According to HSE12, the (100) surface plane of FeCu₈ (I4/mmm, No. 139) (7.6 Å film) (remark: not the ground state) has a calculated band gap of 0.0 eV.

At the HSE03 level, the (110) surface plane of Co₃Ga₂ (P4/mmm, No. 123) (5.9 Å film) (remark: doubtful: it includes the strain energy of another functional's geometry) shows a surface energy of 1.0 J/m2.

According to r²SCAN, the point defect Fᵢ (q = 0) in In₃AlP₃As (Cm, No. 8) (32-atom cell) has a largest shift of a host atom of 0.471 Å.

At the r²SCAN level, Ba2SiSe3S2 (Cm) shows a hole mass (harmonic mean over directions) of 0.736 m_e and an energy of mixing from Ba2SiSe5 and Ba2SiS5 in the Cm structure of 17.52 meV/atom.

In experiments on undoped Ba2MgMoO6 (Fm-3m), the band gap is 2.7 eV (powder, diffuse reflectance). At the B3LYP level, Cl substituting for O in Ba2MgMoO6 (Fm-3m) (1 in 24) (remark: doubtful: the cells may be in different spin or electronic states, so their differences needn't come from the stated change) shows a calculated widest gap near the Fermi level of 3.124 eV, a net spin moment of the cell of 0.250 μB and a largest spin moment on one atom of 0.207 μB.

At the r²SCAN level, the (112̄0) surface plane of Zr₃O (P6₃22, No. 182) (14.0 Å film) shows a calculated band gap of 0.0 eV.

At the PBEsol0 level, the point defect V(P) (q = 0) (8-fold site) in Rb₃KCu₂P₂ (Pm, No. 6) (32-atom cell) (remark: doubtful) shows a calculated widest gap near the Fermi level of 1.224 eV and a calculated gap between filled and empty levels of 1.224 eV.

According to EAM (force field), CoAg (P3m1, No. 156) has a volume of 14 Å³/atom.

At the vdW-DF level, the (110) surface of CrMnAl2 (P4mm) (6.1 Å film) shows a work function of 4.4 eV.

According to DFT-LDA, the (100) surface plane of HfNi₇As₂ (I4/mmm, No. 139) (7.4 Å film) (remark: doubtful: it includes the strain energy of another functional's geometry) has a surface energy of 2.0 J/m2.

At the GGA-PBEsol level, Ir₅Co (P6̄2m, No. 189) (remark: not the ground state) shows a bulk modulus of 349 GPa.

According to r2SCAN+SOC, the (110) surface plane of RhInBi (F4̄3m, No. 216) (11.4 Å film) has a work function of 4.4 eV.